Simulation summary

CoNiAuAgSn4 [Cm] by DFT (PBEsol) => unit-cell edge length a 12.72 Å, unit-cell edge length b 4.087 Å, lattice parameter c 7.087 Å, density ρ 9.736 g/cm³, mean distance to the closest neighbouring atom 2.593 Å, β angle of the conventional unit cell 123.8 deg
Co7Ni2Cu [P3m1], -1.2% uniaxial strain along [0001] by DFT (r2SCAN) => unit-cell edge length a 2.479 Å, lattice parameter c 20.05 Å, density ρ 9.236 g/cm³, mean distance to the closest neighbouring atom 2.434 Å, minimum first-shell coordination distance d_min of Ni 2.453 Å, longest Ni–neighbour distance in the first coordination sphere 2.479 Å
Y3CoTe [P21/m] by DFT (r2SCAN) => unit-cell edge length a 8.147 Å, unit-cell edge length b 3.901 Å, lattice parameter c 8.513 Å, density ρ 5.785 g/cm³, mean distance to the closest neighbouring atom 2.858 Å, β angle of the conventional unit cell 105.9 deg
ordered BaIn2.5Al1.5 [P-4m2] by DFT (r2SCAN) => unit-cell edge length a 4.840 Å, lattice parameter c 11.74 Å, density ρ 5.612 g/cm³, mean distance to the closest neighbouring atom 2.984 Å, minimum first-shell coordination distance d_min of Al 2.734 Å, longest Al–neighbour distance in the first coordination sphere 2.804 Å
C6H4ClNO2 [P-1], at 1.5 GPa by HSE06+D3 => unit-cell edge length a 3.634 Å, unit-cell edge length b 5.607 Å, lattice parameter c 14.35 Å, density ρ 1.834 g/cm³, mean distance to the closest neighbouring atom 1.194 Å, minimum first-shell coordination distance d_min of C 1.079 Å; vs measured: C6H4ClNO2 (P-1): a = 3.741, b = 5.761, c = 14.737 Å (single crystal, 90 K, single-crystal X-ray diffraction, on the paper's own axes)
Cd3HfRh8 [P3m1] by DFT (r2SCAN) => unit-cell edge length a 5.145 Å, lattice parameter c 8.406 Å, density ρ 11.54 g/cm³, mean distance to the closest neighbouring atom 2.676 Å
MnPt3Ni4 [P4/mmm], +1% isotropic strain within the (001) plane by DFT (PBEsol) (remark: not the ground state) => unit-cell edge length a 2.712 Å, lattice parameter c 13.68 Å, density ρ 14.44 g/cm³, mean distance to the closest neighbouring atom 2.547 Å, minimum first-shell coordination distance d_min of Pt 2.594 Å, longest Pt–neighbour distance in the first coordination sphere 2.712 Å
K2AlF6 [P-3m1], P = 15 GPa by DFT (PBEsol) => unit-cell edge length a 5.262 Å, lattice parameter c 4.083 Å, density ρ 3.717 g/cm³, mean distance to the closest neighbouring atom 1.940 Å